Simulation summary

Compound	Symmetry	Case	measured	Method	Remark	Calculated band gap [eV]
CMgN2	P6_3/mmc	applied [1-100]–[0001] shear of +4.5%	-	hybrid DFT (HSE06)	-	5.02
CdS2Se2Zn3	R3m	-	-	hybrid DFT (HSE06)	-	1.79
H6Mg2Sr	P-31m	-2.25% biaxial strain parallel to (11-20)	-	optPBE-vdW	-	3.19
chalcopyrite CuGaS2	-	+1.5% biaxial strain parallel to (001)	unstrained CuGaS2 (chalcopyrite, I-42d): band gap 2.43 eV	optB88-vdW+U	-	1.29
AgF2K	P6_3/mmc	-1.5% biaxial strain parallel to (11-20)	-	LDA (VWN)	-	1.36
B20 CoSi	-	+3% uniaxial deformation along [111]	-	HISS	-	0.00
As3In7N3Sb	Imm2	-	-	r2SCAN+D3(BJ)	-	0.00
NaS3Sb	Cmc2_1	-	-	HSE06+D3(BJ)	doubtful	0.51